| Crystal | Space group | System | measured | Method | V/N [Å³/atom] |
|---|---|---|---|---|---|
| marcasite-type FeSe2 | Pnnm | at 4 GPa | FeSe2 (Pnnm) at ambient pressure: volume = 16.51 Å³/atom (148 K, diffraction) | r²SCAN | 16 |
| antifluorite potassium telluride | - | - | volume = 46.50 Å³/atom (diffraction) | PBEsol | 44 |